DFT results

Within LDA, the (110) surface plane of iron (Fe) [Im-3m] (13.6 Å slab) is found to have a workfunction of 5.2 eV. When it is measured, the work function is 5.12 eV ((110) face).

Within PBE, a Ga-for-Pb substitution in PbTaS2 [P63/mmc] (25% Ga doping) is found to have a density of states N(E) averaged over approximately E_F ± 0.4 eV of 0.352 states/eV per atom.

Within LAK, AlCuTi2 [P4/mmm] is found to have a density of states N(E) averaged over approximately E_F ± 0.4 eV of 0.955 states/eV per atom.

a t-zirconium dioxide(100) slab (5.4 Å slab) was studied in HSE06@PBE, where its calculated VBM–CBM gap equals 4.4 eV. Experiment gives bulk ZrO2 (tetragonal, P42/nmc) a band gap of 5.8 eV.

A sheet of Hf2SSe3 [Pm] (1 layer) was studied in r2SCAN+D3(BJ), where its conduction band minimum below the vacuum level equals 5.0 eV.

A freestanding sheet of InBiSe2Te [R3m] (layer count 1) was studied in r2SCAN+D4, where its conduction band minimum below the vacuum level equals 4.8 eV.

an ordered Hf0.5Zr0.5As2(100) slab [Pmn21] (3.7 Å slab) was studied in vdW-DF-C09 (remark: doubtful: it includes the strain energy of another functional's geometry), where its γ_surf equals 1.2 J/m2.

A Ta-for-Hf substitution in ordered Hf0.5Zr0.5N [P4/mmm] (substituted fraction x = 1/8) was studied in PBE, where its cell parameter a equals 3.223 Å, its c-axis lattice parameter equals 4.557 Å, its mean dopant–neighbour distance over the 6 closest atoms equals 2.294 Å and its ΔV/V (per-atom volumes) equals -0.523 %.